DFT results

Q: What does DFT (r2SCAN) give for nickel monoaluminide (space group No. 191)?
A: The calculated energy band gap is 0.00 eV.
Measurements on NiAl (CsCl structure, Pm-3m) find a band gap of 0 eV (metallic, no gap).

Q: What does r2SCAN+SOC give for La6Cu3Ni (space group No. 38)?
A: The calculated energy band gap is 0.00 eV.

Task: estimate the Hartree-Fock+SOC result for OsGa3 (space group No. 136) (-2.4% biaxial strain in the (001) plane).
Answer: calculated energy band gap 5.72 eV

Task: estimate the HISS+SOC result for LaCu2InO4 (space group No. 164) (+3% biaxial strain in the (0001) plane, other dimensions held).
Answer: calculated energy band gap 2.10 eV

Task: estimate the HSEsol+SOC result for monoclinic wolframite scandium niobate.
Answer: calculated energy band gap 5.10 eV
Experiment gives ScNbO4 (P2/c) a band gap of 4.8 eV (monoclinic wolframite-type, powder, UV-vis diffuse reflectance).

Q: What does RS-DDH give for bismuth oxysulfide (space group No. 58)?
A: The calculated energy band gap is 1.51 eV.

Q: What does HISS give for GeZr2S3Se3 (space group No. 156) (+1.5% biaxial strain in the (10-10) plane, other dimensions held)?
A: The calculated energy band gap is 0.79 eV.

Q: What does HSE12s give for CoRu3 (space group No. 12)?
A: The calculated energy band gap is 0.00 eV.